DFT results

* ordered GeS₀.₃₇₅Se₀.₆₂₅ (P2/m): DFT-PBEsol energy of formation -0.26 eV/atom
* ZrPdTe₄ (P2/m): rev-vdW-DF2 energy of formation -0.50 eV/atom
* Al₃NAsSb (P3m1): DFT (LDA) energy of formation -0.31 eV/atom
* La₂O₃ (P6/mmm), started as P321: DFT-PBE (remark: doubtful: it includes the strain energy of another functional's geometry) energy of formation -3.17 eV/atom; vs experimental value: La2O3 (A-type hexagonal, P-3m1): formation enthalpy = -1793.7 kJ/mol
* ordered HfSe₁.₂₅Te₀.₇₅ (Cm), Cm order with 33% unlike pairs: SevenNet-l3i5 (machine-learned potential) (remark: doubtful: it includes the strain energy of another functional's geometry) energy of formation -1.12 eV/atom
* Zr₉Fe₂P₄ (P4/mbm): DFT-PBE energy of formation -0.94 eV/atom
* KLuSeTe (Pmm2): PET-OMat-S (machine-learned potential) energy of formation -1.29 eV/atom
* rhombohedral Sb₂Se₃: r2SCAN+D4 energy of formation -0.27 eV/atom; vs experimental value: Sb2Se3 (Pnma): formation enthalpy = -0.265 eV/atom (298 K, high-temperature calorimetry)
* HfNbP₂ (P3̄m1), P-3m1 order with 25% unlike pairs: DFT-r2SCAN (remark: doubtful: it includes the strain energy of another functional's geometry) energy of formation -1.15 eV/atom
* YTaO₄ (P4̄m2): DFT-r2SCAN (remark: doubtful: it includes the strain energy of another functional's geometry) energy of formation -3.36 eV/atom; vs experimental value: YTaO4 (M' monoclinic, P2/c): formation enthalpy = -2067 kJ/mol (powder, 298 K, oxide melt solution calorimetry with literature oxide enthalpies)
* ordered Hf₀.₅Zr₀.₅ (P6̄m2): DFT-PBE (remark: doubtful: it includes the strain energy of another functional's geometry) energy of formation 0.01 eV/atom
* HfNb₂TiSi₄ (R3m): DFT-r2SCAN energy of formation -0.38 eV/atom
* Ga₂AlN₂Sb (P3m1): DFT-PBEsol energy of formation -0.51 eV/atom
* InS (P6₃/mmc): PET-OMAD-S (machine-learned potential) (remark: doubtful: it includes the strain energy of another functional's geometry) energy of formation -0.53 eV/atom; vs experimental value: InS (Pnnm): formation enthalpy = -32 kcal/mol, or -0.694 eV/atom (298 K)
* Ni2Ge (P63/mmc): DFT-r2SCAN (remark: doubtful: it includes the strain energy of another functional's geometry) energy of formation -0.24 eV/atom; vs experimental value: Ni2Ge (Pnma): formation enthalpy = -26.3 kcal/mol (298 K)
* NaAu₃S₂ (Fd3̄m): MACE-MPA-0 (machine-learned potential) energy of formation -0.24 eV/atom
* GeBi₂S₂Te₂ (I4̄m2): PW91 (remark: doubtful: it includes the strain energy of another functional's geometry) energy of formation -0.07 eV/atom
* PtNi₃Al₄ (P4/mmm): DFT-r2SCAN energy of formation -0.76 eV/atom
* RbAgO (I4/mmm): DFT-r2SCAN (remark: doubtful: it includes the strain energy of another functional's geometry) energy of formation -0.88 eV/atom
* ZrScInC (P6̄m2): DFT-PBEsol energy of formation -0.69 eV/atom
* L12 PtFe₃ (Pm3̄m): DFT-PBE energy of formation -0.09 eV/atom
* IrPt₃Si₄ (Pm): PBE+SOC (remark: doubtful: it includes the strain energy of another functional's geometry) energy of formation -0.66 eV/atom
* VNiSn (Cmcm): DFT-PBE energy of formation -0.12 eV/atom
* ZrSiO4 (F222): DFT-r2SCAN (remark: doubtful: it includes the strain energy of another functional's geometry) energy of formation -3.22 eV/atom; vs experimental value: ZrSiO4 (I41/amd): formation enthalpy = -3.496 eV/atom (298 K, NIST-JANAF thermochemical tables)